monoclinic Bi2YSbS6 (Cm, #8) was studied in PET-OMAD-S+D3(BJ) (machine-learned potential), where its bulk modulus equals 43 GPa.

orthorhombic ZrHfCo4Si4 (Cmmm, #65) was studied in DFT (PBE), where its mean atomic volume equals 13.4 Å3/atom.

Measurements on AlH3 (R-3c) find a bulk modulus of 40 GPa. cubic AlH3 (Fd-3m, #227) was studied in PBE+D3, where its bulk modulus equals 34 GPa.

Within DFT (PBE), orthorhombic Pt2GeSi(010) surface (Pmc2_1, #26) (film 6.1 angstroms in thickness) is found to have an electron work function of 4.72 eV.

trigonal AlCuNCl (P3m1, #156) was studied in DFT (PBE), where its a-axis lattice constant equals 3.240 Å, its lattice constant c equals 6.255 Å, its D_calc equals 4.087 g/cm3, its average nearest-neighbour interatomic distance equals 2.036 Å and its minimum atomic pair distance r_min equals 1.896 Å.

Within PBE+D3(BJ), a two-dimensional (2D) nanosheet of monoclinic Sb2SSeTe (Pm, #6) (number of layers: 1) is found to have an effective mass of electrons of 0.13 mₑ.

rhombohedral GaInAl2O6 (R3, #146) was studied in DFT (PBE), where its effective mass of electrons equals 0.32 mₑ.

cubic Ge5C3 (P-43m, #215) was studied in GFN1-xTB (tight binding), where its bulk modulus equals 121 GPa.

A neutral carbon vacancy defect (Vac_{C}) (site 1 of 5) in trigonal GeSi4C5 (P3m1, #156) (40 atoms/cell) was studied in HSE06@PBE, where its theoretical largest E_g near the Fermi energy equals 1.067 eV and its theoretical E_LUMO − E_HOMO equals 0.442 eV.

monoclinic TiHf3Se8 (P2/m, #10) was studied in PBE+D3(BJ), where its a-axis lattice constant equals 6.361 Å, its lattice parameter b equals 3.671 Å and its lattice constant c equals 12.00 Å.

A (0001) film of Sb (about 7 Å thick, with Sn for the outermost Sb) was studied in revPBE, where its electron work function equals 4.17 eV.

In the lab, Ga3InN4 (alloy, P63mc) shows a band gap of 2.55 eV (film, 105 nm, 295 K, optical transmission). orthorhombic Ga3InN4 (Amm2, #38) (-0.5% biaxial strain in the (010) plane ({110} of the parent cubic lattice)) was studied in HSE06@PBE, where its theoretical largest E_g near the Fermi energy equals 1.749 eV and its theoretical E_LUMO − E_HOMO equals 1.749 eV.